Simulation summary

[HSE06@PBE] CdZnSSe [Pmm2, orthorhombic], -1% biaxial strain in the (010) plane: calculated E_g = 1.75 eV [experiment: Cd0.5Zn0.5S0.5Se0.5 (wurtzite, P63mc): band gap = 2.43 eV (film, 300 K, optical transmission)]
[HSE] titanium dioxide [Fd-3m, cubic]: calculated E_g = 4.75 eV [experiment: TiO2 (TiO2(B)): band gap = 3.0 eV (n-type)]
[r²SCAN] Ga2SeS [P63mc], +1.5% biaxial strain in the (0001) plane, other dimensions held: calculated E_g = 1.38 eV
[HSE06@PBE] Y2GeSiO7 [Pm, monoclinic], +2% biaxial strain in the (001) plane, other dimensions held: calculated E_g = 5.83 eV